LaScTe (P4/nmm) by PBEsol (remark: without LO-TO splitting) -> ω_max(Γ) 242 1/cm
Al₂As₄Ga₅Sb₃ (R3m), (10-10)-plane biaxial strain: -1% by SevenNet-0 (machine-learned potential) -> lowest zone-center optical phonon frequency (negative if imaginary) 22.43 1/cm
LuCoPO (P4/nmm), -1.5% biaxial strain in the (001) plane by r2SCAN (remark: without LO-TO splitting) -> ω_max(Γ) 595 1/cm
Br₄InK₃ (I4/mmm), (001)-plane biaxial strain: +1.2% by evGW@r²SCAN -> calculated energy gap 4.9 eV
PdPt₃ (I4/mmm) by EAM (force field) -> lowest zone-center optical phonon frequency (negative if imaginary) 105.9 1/cm
L12 GeMn₃ (Pm-3m), -1.2% axial strain in the [001] direction by r2SCAN -> average DOS within approximately ±0.2 eV of the Fermi level 0.606 states/eV per atom, average Fermi velocity 2.833 10⁵ m/s, spin polarisation near the Fermi level -43.15 %, maximum spin magnetic moment on a single atom 3.243 μB, energy relative to the unstrained structure 0.904 meV/atom, uniaxial stress (tension positive) -1.724 GPa; vs experimental value: unstrained GeMn3 (Pm-3m): ordered moment = 0.87 μB (powder, for Mn, saturation magnetisation per Mn)
SnZr₃ (P6₃/mmc) by HSE06 -> volume 22 Å3/atom; vs experimental value: SnZr3 (Pm-3n): volume = 22.31 Å³/atom (diffraction)
Ag₃Na₃Sb₂ (R-3m) by r2SCAN -> harmonic mean of the directional hole effective masses 0.287 m_0
CdI₄Li₂ (P-42m), (001)-plane biaxial strain: -1.2% by r²SCAN+D3(BJ)-ATM -> calculated energy gap 3.1 eV
BaO₆Ta₂ (P-31m), (11-20)-plane biaxial strain: +3% by r2SCAN (remark: without LO-TO splitting) -> ω_max(Γ) 765 1/cm
GeLa₄P (P4/mmm) by r2SCAN -> volume 31 Å3/atom
MoRhV₂ (Fm-3m) by r2SCAN -> ΔE_f -0.2 eV atom⁻¹
In₂Nb₅V (I4/mmm) by r2SCAN -> mass density 8.455 g cm⁻³, mean nearest-neighbor separation 2.829 angstrom, lattice parameter a 4.761 angstrom, c-axis length 12.91 angstrom, average distance from Nb to its 9 nearest neighbors 2.868 angstrom, average distance from V to its 9 nearest neighbors 2.828 angstrom
Na2YBiTe3Se (Pm), +2% biaxial strain in the (010) plane, other dimensions held by r2SCAN -> lowest zone-center optical phonon frequency (negative if imaginary) 46.52 1/cm, average high-frequency dielectric constant 8.002, mean long-wavelength refractive index 2.829
AuCrS₂ (R-3m), (10-10)-plane biaxial strain: -1% by r²SCAN+rVV10 -> net spin moment 0.0 μB/atom
CdGaSSb (R3m) by MS-PBEl -> ΔE_f -0.4 eV atom⁻¹
As₂BGaIn₂Sb₂ (Pmm2) by PET-OMAD-S (machine-learned potential) -> volume 25 Å3/atom
BGa₃N₂P₂ (P-4m2) by PBEsol -> G_Hill 92.46 GPa, E_VRH 228.9 GPa, second-order elastic constant C11 289.2 GPa, second-order elastic constant C12 44.80 GPa, second-order elastic constant C13 103.8 GPa
Ga (Cmcm), at 9 gigapascals by HSE06 -> lowest zone-center optical phonon frequency (negative if imaginary) 61.10 1/cm
zincblende MgSe by HSE06 -> calculated energy gap 3.6 eV; vs experimental value: band gap = 4.05 eV (zinc blende, 300 K)
wurtzite CdS (P6₃mc), (0001)-plane biaxial strain: +4.5% by PBEsol -> energy relative to the unstrained structure 27.57 meV/atom, mean biaxial stress (tension positive) 3.893 GPa
CaO3 (Aea2) by SevenNet-0+D3(BJ) (machine-learned potential) -> volume 13 Å3/atom
Ca2Sb2O7 (C2/m) by G0W0+BSE -> E_b (lowest direct exciton) 1.209 eV, optical gap (lowest bright exciton) 4.745 eV, index of refraction at 589 nm (excitons included) 1.764
BaO₆RhSi (P312) by LDA (remark: doubtful) -> volume 13 Å3/atom